Simulation summary

Compound; Space group; System; Functional; Remark; Result; measured
fluorite HfO2; -; -; r2SCAN meta-GGA; -; "VRH Poisson's ratio 0.303; polycrystalline P-wave velocity 6.345 km s⁻¹; aggregate shear-wave velocity VS 3.373 km s⁻¹; elastic Debye temperature θD 507.8 K"; "HfO2 (P21/c): Debye temperature = 484 K (polycrystal, from elastic constants, from sonic-resonance elastic moduli); HfO2 (phase not stated): Poisson's ratio = 0.25 (bulk value)"
rhombohedral MgSnBr6; R-3, rhombohedral; -; r2SCAN meta-GGA; doubtful: two programs disagree under PBEsol; VRH Poisson's ratio 0.234; -
cubic Cr2P; Fm-3m, cubic; -; DFT (PBEsol); -; "VRH Poisson's ratio 0.379; polycrystalline P-wave velocity 6.236 km s⁻¹; aggregate shear-wave velocity VS 2.756 km s⁻¹; elastic Debye temperature θD 393.8 K"; -
cubic MoCr4In; F-43m, cubic; -; r2SCAN meta-GGA; -; "VRH Poisson's ratio 0.310; polycrystalline P-wave velocity 6.476 km s⁻¹; aggregate shear-wave velocity VS 3.398 km s⁻¹; elastic Debye temperature θD 476.2 K"; -
pyrite-type SiO2; -; -; r2SCAN meta-GGA; -; "VRH Poisson's ratio 0.219; polycrystalline P-wave velocity 12.18 km s⁻¹; aggregate shear-wave velocity VS 7.311 km s⁻¹; elastic Debye temperature θD 1241 K"; "SiO2 (P3221): Debye temperature = 563 K (from elastic constants, acoustic-resonance spectroscopy); SiO2 (amorphous): Poisson's ratio = 0.17 (glass), transverse speed of sound = 3.76 km/s; SiO2 (amorphous, fused quartz): longitudinal speed of sound = 5.96 km/s (isotropic glass)"
cubic K2PdH6; Fm-3m, cubic; -; r2SCAN meta-GGA; -; "VRH Poisson's ratio 0.263; polycrystalline P-wave velocity 3.578 km s⁻¹; aggregate shear-wave velocity VS 2.029 km s⁻¹; elastic Debye temperature θD 272.7 K"; -
cubic Cr3Fe; Pm-3n, cubic; -; DFT-LDA; doubtful; "VRH Poisson's ratio 0.309; polycrystalline P-wave velocity 7.690 km s⁻¹; aggregate shear-wave velocity VS 4.042 km s⁻¹; elastic Debye temperature θD 613.6 K"; -
rhombohedral ScCo2TaO6; R3, rhombohedral; -; DFT (PBEsol); -; "VRH Poisson's ratio 0.343; polycrystalline P-wave velocity 6.240 km s⁻¹; aggregate shear-wave velocity VS 3.048 km s⁻¹; elastic Debye temperature θD 468.6 K"; -
fluorite-type MgF2; Fm-3m, cubic; -; GAM; -; VRH Poisson's ratio 0.369; MgF2 (rutile, P42/mnm): Poisson's ratio = 0.272 (single crystal, 293 K, Hill average from single-crystal constants, ultrasonic pulse)
SnZn3; Pm-3m; -; DFT-LDA; -; VRH Poisson's ratio 0.457; -
cubic BaGaO3; Pm-3m, cubic; -; r2SCAN meta-GGA; -; "VRH Poisson's ratio 0.351; polycrystalline P-wave velocity 5.604 km s⁻¹; aggregate shear-wave velocity VS 2.685 km s⁻¹; elastic Debye temperature θD 383.7 K"; -
orthorhombic CoPtAgCu; Pmm2, orthorhombic; -; r2SCAN meta-GGA; -; "VRH Poisson's ratio 0.373; polycrystalline P-wave velocity 4.271 km s⁻¹; aggregate shear-wave velocity VS 1.923 km s⁻¹; elastic Debye temperature θD 267.4 K"; -
TaAgCu4; F-43m; on the lattice of TaRhCu4; r2SCAN meta-GGA; -; "VRH Poisson's ratio 0.305; polycrystalline P-wave velocity 5.493 km s⁻¹; aggregate shear-wave velocity VS 2.909 km s⁻¹; elastic Debye temperature θD 416.3 K"; -
monoclinic Ga2SeS; P21/m, monoclinic; -; r2SCAN+D3(BJ); doubtful; VRH Poisson's ratio 0.158; -
A15 Nb; -; -; DFT (PBEsol); -; "VRH Poisson's ratio 0.491; polycrystalline P-wave velocity 4.594 km s⁻¹; aggregate shear-wave velocity VS 0.622 km s⁻¹; elastic Debye temperature θD 81.02 K"; "Nb (Im-3m): longitudinal speed of sound = 5.1 km/s (298 K); Nb (bcc, Im-3m): Poisson's ratio = 0.397 (298 K), transverse speed of sound = 2100 m/s; Nb (phase not stated): Debye temperature = 275 K (low temperature limit)"
antiperovskite Sc3InN; Pm-3m; -; DFT (PBEsol); -; "VRH Poisson's ratio 0.192; polycrystalline P-wave velocity 6.786 km s⁻¹; aggregate shear-wave velocity VS 4.190 km s⁻¹; elastic Debye temperature θD 532.9 K"; -
cubic ScAl3N4; P-43m, cubic; -; DFT (PBEsol); -; "VRH Poisson's ratio 0.312; polycrystalline P-wave velocity 9.358 km s⁻¹; aggregate shear-wave velocity VS 4.889 km s⁻¹; elastic Debye temperature θD 723.0 K"; -
hexagonal ZrCo5; P6/mmm, hexagonal; -; DFT (PBEsol); -; "VRH Poisson's ratio 0.327; polycrystalline P-wave velocity 6.007 km s⁻¹; aggregate shear-wave velocity VS 3.045 km s⁻¹; elastic Debye temperature θD 438.9 K"; -
cubic Mg2Sc6N; Fm-3m, cubic; -; r2SCAN meta-GGA; -; "VRH Poisson's ratio 0.209; polycrystalline P-wave velocity 6.641 km s⁻¹; aggregate shear-wave velocity VS 4.028 km s⁻¹; elastic Debye temperature θD 478.9 K"; -
cubic PdBr2; Pa-3, cubic; -; DFT-LDA; -; "VRH Poisson's ratio 0.403; polycrystalline P-wave velocity 4.008 km s⁻¹; aggregate shear-wave velocity VS 1.616 km s⁻¹; elastic Debye temperature θD 197.2 K"; -
cubic Rb2LiNF6; Fm-3m, cubic; -; DFT (PBEsol); -; VRH Poisson's ratio 0.315; -
Rb2O; Fm-3m; on the lattice of K2O; DFT-LDA; -; "VRH Poisson's ratio 0.368; polycrystalline P-wave velocity 4.424 km s⁻¹; aggregate shear-wave velocity VS 2.020 km s⁻¹; elastic Debye temperature θD 250.7 K"; -
Sr2CuSb; Fm-3m; -; WC; -; "VRH Poisson's ratio 0.244; polycrystalline P-wave velocity 3.682 km s⁻¹; aggregate shear-wave velocity VS 2.142 km s⁻¹; elastic Debye temperature θD 230.6 K"; -
hexagonal NbMnGa; P63/mmc, hexagonal; -; DFT-LDA; -; "VRH Poisson's ratio 0.321; polycrystalline P-wave velocity 5.713 km s⁻¹; aggregate shear-wave velocity VS 2.936 km s⁻¹; elastic Debye temperature θD 407.5 K"; -
cubic Cs2LiBiCl6; Fm-3m, cubic; -; vdW-DF-cx; -; "VRH Poisson's ratio 0.255; polycrystalline P-wave velocity 3.250 km s⁻¹; aggregate shear-wave velocity VS 1.863 km s⁻¹; elastic Debye temperature θD 199.5 K"; -
cubic Cs2NaSbBr6; Fm-3m, cubic; -; BEEF-vdW; -; "VRH Poisson's ratio 0.263; polycrystalline P-wave velocity 2.653 km s⁻¹; aggregate shear-wave velocity VS 1.505 km s⁻¹; elastic Debye temperature θD 146.5 K"; -
cubic NpP; Pm-3m, cubic; -; rVV10; -; "VRH Poisson's ratio 0.441; polycrystalline P-wave velocity 3.203 km s⁻¹; aggregate shear-wave velocity VS 1.042 km s⁻¹; elastic Debye temperature θD 129.8 K"; -
cubic Cs2WBr6; Fm-3m, cubic; -; DFT (PBEsol); -; "VRH Poisson's ratio 0.273; polycrystalline P-wave velocity 2.016 km s⁻¹; aggregate shear-wave velocity VS 1.127 km s⁻¹; elastic Debye temperature θD 116.8 K"; -
cubic CaSnS3; Pm-3m, cubic; pressure: 12 GPa; DFT (PBEsol); -; "VRH Poisson's ratio 0.349; polycrystalline P-wave velocity 6.455 km s⁻¹; aggregate shear-wave velocity VS 3.111 km s⁻¹; elastic Debye temperature θD 376.5 K"; -
cubic TaIrCu4; F-43m, cubic; -; DFT (PBEsol); -; "VRH Poisson's ratio 0.314; polycrystalline P-wave velocity 5.162 km s⁻¹; aggregate shear-wave velocity VS 2.689 km s⁻¹; elastic Debye temperature θD 386.8 K"; -
orthorhombic Ru3Co; Imm2, orthorhombic; -; r2SCAN meta-GGA; -; "VRH Poisson's ratio 0.268; polycrystalline P-wave velocity 6.600 km s⁻¹; aggregate shear-wave velocity VS 3.717 km s⁻¹; elastic Debye temperature θD 525.6 K"; -
cubic Cs2NaGaBr6; Fm-3m, cubic; -; DFT (PBEsol); -; "VRH Poisson's ratio 0.268; polycrystalline P-wave velocity 2.764 km s⁻¹; aggregate shear-wave velocity VS 1.556 km s⁻¹; elastic Debye temperature θD 162.4 K"; -